Simulation summary

Task: estimate the r2SCAN meta-GGA result for thorium diboride [P6/mmm].
Answer: volume 13.6 Å3/atom

Q: What does r2SCAN meta-GGA give for Ga12P10Se2S [P21]?
A: The volume is 21.0 Å3/atom.

Task: estimate the r2SCAN+rVV10 result for TlAcTe2 [R-3m].
Answer: volume 39.7 Å3/atom

Task: estimate the r2SCAN+U result for NiCoO2 [R-3m].
Answer: volume 9.4 Å3/atom

Task: estimate the r2SCAN+rVV10 result for SrSn [Cmcm].
Answer: volume 34.3 Å3/atom
In experiments on it, the volume is 33.92 Å³/atom (diffraction).

Task: estimate the r2SCAN meta-GGA result for GeSbAs [Pnma].
Answer: volume 26.7 Å3/atom

Task: estimate the r2SCAN+rVV10 result for Ni2SbTe [P-6m2].
Answer: volume 17.5 Å3/atom

Q: What does r2SCAN+rVV10 give for GeWO4 [P2/c]?
A: The volume is 13.5 Å3/atom.

Task: estimate the r2SCAN meta-GGA result for Li2B2Se5 [Cmme].
Answer: volume 23.8 Å3/atom
In the lab, Li2B2Se5 (C2/c) shows a volume of 18.25 Å³/atom (diffraction).

Q: What does r2SCAN meta-GGA give for Ta2NiH2 [I4/mmm]?
A: The volume is 10.3 Å3/atom.

Q: What does HSE06 hybrid DFT give for PtSnSe [Pca2_1]?
A: The volume is 20.7 Å3/atom.

Task: estimate the r2SCAN meta-GGA result for Tb2Rh3In [R-3m].
Answer: volume 19.1 Å3/atom